## CuPt-ordered Ga0.5Al0.5As, under 2 GPa
r²SCAN results
unit cell dimension a: 3.978 Å
cell length c: 19.48 Å
mass density: 4.600 g cm⁻³
average nearest-neighbor distance: 2.435 Å
shortest center-to-vertex distance in the Ga coordination polyhedron: 2.437 Å
largest Ga–ligand distance in the first coordination shell: 2.438 Å

## ZrSnS3Se in P3m1
r2SCAN+rVV10 results
unit cell dimension a: 3.708 Å
cell length c: 11.97 Å
mass density: 4.487 g cm⁻³
average nearest-neighbor distance: 2.595 Å

## LiSnAs in R-3m, (10-10) plane strained biaxially by -3%
r²SCAN results
unit cell dimension a: 4.247 Å
cell length c: 25.29 Å
mass density: 5.194 g cm⁻³
average nearest-neighbor distance: 2.644 Å
shortest center-to-vertex distance in the Li coordination polyhedron: 2.588 Å
largest Li–ligand distance in the first coordination shell: 2.946 Å

## TiSnTe4 in P3m1, (0001) plane strained biaxially by -1.5%
r2SCAN+rVV10 results
unit cell dimension a: 3.913 Å
cell length c: 13.66 Å
mass density: 6.205 g cm⁻³
average nearest-neighbor distance: 2.848 Å
shortest center-to-vertex distance in the Te coordination polyhedron: 2.791 Å
largest Te–ligand distance in the first coordination shell: 2.904 Å

## YScAl2N4 in C2/m, +1.2% biaxial strain in the (010) plane
r²SCAN results
unit cell dimension a: 10.30 Å
cell parameter along the b axis: 3.067 Å
cell length c: 5.598 Å
mass density: 4.636 g cm⁻³
average nearest-neighbor distance: 2.106 Å
shortest center-to-vertex distance in the N coordination polyhedron: 2.045 Å

## CoSi in Pnma, (001) plane strained biaxially by +2.4%
r²SCAN results
unit cell dimension a: 5.376 Å
cell parameter along the b axis: 2.963 Å
cell length c: 5.869 Å
mass density: 6.184 g cm⁻³
average nearest-neighbor distance: 2.285 Å
shortest center-to-vertex distance in the Co coordination polyhedron: 2.285 Å
observed: unstrained CoSi (B20, P213): density = 6.5 g/cm³

## tetragonal perovskite KNbO3
HSE06 results
unit cell dimension a: 3.955 Å
cell length c: 4.146 Å
mass density: 4.610 g cm⁻³
average nearest-neighbor distance: 2.076 Å
observed: a = 4.002, c = 4.064 Å (tetragonal perovskite); KNbO3 (distorted perovskite, Amm2): density = 4.62 g/cm³

## Hg2Zn3S2Te3 in Imm2, +2% uniaxial strain parallel to [100]
r²SCAN results
unit cell dimension a: 4.311 Å
cell parameter along the b axis: 4.266 Å
cell length c: 29.83 Å
mass density: 6.321 g cm⁻³
average nearest-neighbor distance: 2.564 Å
shortest center-to-vertex distance in the Te coordination polyhedron: 2.623 Å

## coloradoite (HgTe)
r²SCAN results
unit cell dimension a: 6.574 Å
mass density: 7.673 g cm⁻³
average nearest-neighbor distance: 2.847 Å
mean bond length at the Hg site for 4-fold coordination: 2.847 Å
observed: a = 6.463 Å (zincblende, 300 K), density = 8120 kg/m³ (cubic)

## Au2S in Pn-3m, under 1 GPa
HSE06 results
unit cell dimension a: 5.280 Å
mass density: 9.611 g cm⁻³
average nearest-neighbor distance: 2.286 Å
shortest center-to-vertex distance in the S coordination polyhedron: 2.286 Å
largest S–ligand distance in the first coordination shell: 2.286 Å
relative change in volume ΔV/V0: -1.343 %
observed: Au2S (Cu2O type, Pn-3m) at ambient pressure: a = 5.02 Å (metastable compound); Au2S (cubic, Pn-3m) at ambient pressure: density = 11 g/cm³ (298 K)

## lithium niobate-type ZnGeO3
r²SCAN results
unit cell dimension a: 5.016 Å
cell length c: 13.05 Å
mass density: 6.516 g cm⁻³
average nearest-neighbor distance: 1.892 Å
shortest center-to-vertex distance in the Ge coordination polyhedron: 1.872 Å
largest Ge–ligand distance in the first coordination shell: 1.950 Å

## ordered Sn0.125Ge0.25Si0.625 in Pmm2, (100) plane strained biaxially by -3.6%
r²SCAN results
unit cell dimension a: 4.068 Å
cell parameter along the b axis: 3.839 Å
cell length c: 10.89 Å
mass density: 3.947 g cm⁻³
average nearest-neighbor distance: 2.373 Å
shortest center-to-vertex distance in the Ge coordination polyhedron: 2.359 Å

## CsBi2F7 in Cmmm, under 5 GPa
r²SCAN results
unit cell dimension a: 7.107 Å
cell parameter along the b axis: 11.48 Å
cell length c: 4.439 Å
mass density: 6.270 g cm⁻³
average nearest-neighbor distance: 2.348 Å
shortest center-to-vertex distance in the Bi coordination polyhedron: 2.240 Å

## Ga2InNAs2 in Cm
r²SCAN results
unit cell dimension a: 12.93 Å
cell parameter along the b axis: 3.805 Å
cell length c: 5.368 Å
mass density: 5.824 g cm⁻³
average nearest-neighbor distance: 2.180 Å
average nearest-neighbor distance for indium atoms: 2.189 Å

## Rb2KTeH in P4/mmm
r²SCAN results
unit cell dimension a: 5.566 Å
cell length c: 5.449 Å
mass density: 3.331 g cm⁻³
average nearest-neighbor distance: 2.982 Å
shortest center-to-vertex distance in the H coordination polyhedron: 2.725 Å
largest H–ligand distance in the first coordination shell: 2.783 Å

## Ti3MoCuNi in I4/mmm, -1% biaxial strain in the (110) plane
r²SCAN results
unit cell dimension a: 4.432 Å
cell length c: 17.55 Å
mass density: 6.972 g cm⁻³
average nearest-neighbor distance: 2.627 Å
shortest center-to-vertex distance in the Cu coordination polyhedron: 2.624 Å
largest Cu–ligand distance in the first coordination shell: 3.169 Å

## SnSi3 in Pmma
r²SCAN results
unit cell dimension a: 3.993 Å
cell parameter along the b axis: 4.047 Å
cell length c: 11.53 Å
mass density: 3.617 g cm⁻³
average nearest-neighbor distance: 2.430 Å
shortest center-to-vertex distance in the Si coordination polyhedron: 2.387 Å

## Ru3As7P5 in P1, +1% uniaxial strain parallel to [010]
r²SCAN results
unit cell dimension a: 4.906 Å
cell parameter along the b axis: 7.562 Å
cell length c: 7.845 Å
mass density: 6.145 g cm⁻³
average nearest-neighbor distance: 2.312 Å
shortest center-to-vertex distance in the P coordination polyhedron: 2.284 Å

## InGaZnO4 in R3m, +1.5% uniaxial strain parallel to [1-100]
r²SCAN results
unit cell dimension a: 3.343 Å
cell length c: 25.65 Å
mass density: 6.367 g cm⁻³
average nearest-neighbor distance: 1.981 Å
shortest center-to-vertex distance in the O coordination polyhedron: 1.918 Å
largest O–ligand distance in the first coordination shell: 2.209 Å
observed: InGaZnO4 (amorphous): density = 5.9 g/cm³ (film, X-ray reflectivity)

## CaPtN in P42/mmc, (110) plane strained biaxially by +4.5%
r²SCAN results
unit cell dimension a: 3.788 Å
cell length c: 7.370 Å
mass density: 7.857 g cm⁻³
average nearest-neighbor distance: 2.143 Å
shortest center-to-vertex distance in the N coordination polyhedron: 1.894 Å
largest N–ligand distance in the first coordination shell: 1.894 Å

## MgAs2 in I4122, under 1 GPa
r²SCAN results
unit cell dimension a: 7.867 Å
cell length c: 4.575 Å
mass density: 4.086 g cm⁻³
average nearest-neighbor distance: 2.520 Å
shortest center-to-vertex distance in the As coordination polyhedron: 2.457 Å
largest As–ligand distance in the first coordination shell: 2.645 Å

## MgZrN2 in I41/amd
r²SCAN results
unit cell dimension a: 4.457 Å
cell length c: 9.198 Å
mass density: 5.218 g cm⁻³
average nearest-neighbor distance: 2.217 Å
shortest center-to-vertex distance in the N coordination polyhedron: 2.213 Å
largest N–ligand distance in the first coordination shell: 2.386 Å

## BiSAt in P21/m, +3% uniaxial strain parallel to [100]
r2SCAN+D3(BJ) results
unit cell dimension a: 7.300 Å
cell parameter along the b axis: 4.196 Å
cell length c: 7.305 Å
mass density: 6.746 g cm⁻³
average nearest-neighbor distance: 2.880 Å
shortest center-to-vertex distance in the At coordination polyhedron: 3.311 Å

## B19 TiPt in Pmma, (001) plane strained biaxially by -1%
r²SCAN results
unit cell dimension a: 4.556 Å
cell parameter along the b axis: 2.733 Å
cell length c: 4.890 Å
mass density: 13.25 g cm⁻³
average nearest-neighbor distance: 2.717 Å
shortest center-to-vertex distance in the Ti coordination polyhedron: 2.717 Å
observed: TiPt (Pmma): a = 4.59 Å (powder, X-ray diffraction, on the paper's own axes)